Calculated properties

Compound	Space group	expt.	Method	Remark	Result
Mn2Ni2Ga	I4/mmm	-	r2SCAN+rVV10	-	largest atomic moment 3.57 μB; magnetisation 0.00 T; size of the spin polarisation at Fermi level 0.0 %; lead of parallel spins over the best other order -286 meV per magnetic atom
pyrite-type OsTe2	-	-	r²SCAN	-	bulk modulus 139 GPa
cubic Co5Cs7I21	#216	-	r2SCAN+rVV10	the magnetic order is undecided	largest atomic moment 2.50 μB; magnetisation 0.03 T; lead of parallel spins over the best other order 0.0 meV per magnetic atom
monoclinic AlYCl6	#9	-	r2SCAN+rVV10	-	formation energy -2.2 eV per atom
orthorhombic Nb2Ni5O10	#65	-	r2SCAN+U	-	volume 11 Å³ per atom
tetragonal HgCs2O2	#139	volume 27.46 Å³/atom (diffraction)	GGA-PBE	-	volume 30 Å³ per atom
NaFeO2	I-42d	Na2Fe2O4 (phase not stated): formation enthalpy -1330.5 kJ/mol (298 K)	r2SCAN+U	-	formation energy -1.8 eV per atom
La3Te4	I-43d	-	r2SCAN+rVV10	-	density 6.84 g/cm³; energy above competing phases 1 meV/atom; cohesive energy 5.11 eV/atom; states at Fermi level 0.89 per eV per atom
monoclinic Au3Li2Cs3Se4	#10	-	r2SCAN+rVV10	-	formation energy -0.9 eV per atom
cubic BeRh2Ge	#225	-	r²SCAN	-	formation energy -0.6 eV per atom
La4LuS4Cl	I4/m	-	r²SCAN	-	computed band gap 0.0 eV
monoclinic NaOCN	#8	-	r²SCAN	-	volume 14 Å³ per atom